DFT results

Within LDA, TaWN2(11-20) surface (P3m1) (film thickness 4.5 Å) is found to have a work function of 3.61 eV.

Within PBE, a bromine-for-selenium substitution in a sheet of NbSSe (doped with 8.33% bromine) (remark: doubtful) is found to have a work function of 5.90 eV.

Within PBE, FeCoSi4(001) surface (C2/m) (film thickness 12.9 Å) (remark: doubtful) is found to have a work function of 4.50 eV.

Sc3Pb(100) surface (I4/mmm) (film thickness 6.5 Å) was studied in BLYP, where its work function equals 2.51 eV.

Within r²SCAN+SOC, Ta2CN(100) surface (Imm2) (film thickness 6.0 Å) is found to have a work function of 4.48 eV.

W(110) surface (film thickness 13.4 Å) was studied in r2SCAN, where its work function equals 4.94 eV. As measured, it has a work function of 5.25 eV (bcc, (110) face, thermionic emission).

Within PW91, WMoSi4(101) surface (P4/mmm) (film thickness 5.9 Å) is found to have a work function of 4.98 eV.

MoAlB MAB phase(001) surface (film thickness 6.2 Å) was studied in r²SCAN+rVV10, where its work function equals 4.51 eV.